Computed values

PBE run on hexagonal zinc silicon nitride (ZnSiN2) (P-6m2, hexagonal) finished: volume = 11.9 Å³/atom
PET-OMat-S (machine-learned potential) run on B2 nickel monoaluminide finished: volume = 12.0 Å³/atom [experiment: volume 11.96 Å³/atom (diffraction)]
PBEsol run on tetragonal aluminium phosphate (AlPO4) (I-4, tetragonal) finished: volume = 15.8 Å³/atom [experiment: AlPO4 (P3121): volume 12.86 Å³/atom (diffraction)]
PET-MAD-S 1.6 (machine-learned potential) run on Ba2SrTi3O9 (P4mm), +1% biaxial strain in the (100) plane finished: volume = 12.8 Å³/atom